Calculated properties

| Formula | Space group | System | Functional | Remark | Result | experiment |
|---|---|---|---|---|---|---|
| rhombohedral MoS2 | - | - | GFN1-xTB (tight binding) | doubtful: it relaxed to a cell whose proportions differ from the given one's by over 8% | volume 17.8 Å^3/atom | volume 17.61 Å³/atom (diffraction) |
| (10-10) BaCa2F6 surface | P-3m1 | 14.0 Å film | HSE06@PBE | - | calculated direct gap E_g,dir 7.719 eV | - |
| CuHFCl | R3m | sheet, 2 layers | r²SCAN+D3(BJ)-ATM | - | cleavage energy 0.90 J m-2 | - |
| KRbWCl6 | F-43m | - | LDA | doubtful: the cell and its end members may not have kept one structure | enthalpy of mixing ΔH_mix from the Fm-3m end members Rb2WCl6 and K2WCl6 0.897 meV per atom | - |
| ordered NbAs0.75P0.25 | Cm | C_{P}, 1 in 6 | PBEsol | - | DOS within ~0.4 eV of E_F 0.325 states/eV per atom | - |
| (110) NbP surface | I41md | 3.5 Å film | HSEsol | doubtful | E_vac − E_F 4.28 eV | - |
| matlockite-type BaFCl | - | - | PBE | - | lattice parameter a 4.431 Å; c lattice constant 7.328 Å | a = 4.39, c = 7.23 Å (E0_1 type) |
| (100) Fe2Ni surface | C2/m | 6.1 Å film | PBE | - | E_vac − E_F 4.61 eV | - |
| MoP | P-6m2 | (11-20) surface, 11.4 Å film | PBE | - | γ_surf 2.35 J m-2 | - |
| PdNi3 | - | (110)-cut slab, about 8 Å thick ({111} on the underlying cubic axes), with Pt for the outermost Pd | PBEsol | - | calculated energy gap 0.00 eV | - |
| BiP2V3C6 | - | sheet | r2SCAN | doubtful | electron affinity χ 5.81 eV | - |
| zinc-blende BP | F-43m | (110) surface, 8.0 Å film | SCAN | - | valence band maximum below the vacuum level 5.94 eV | - |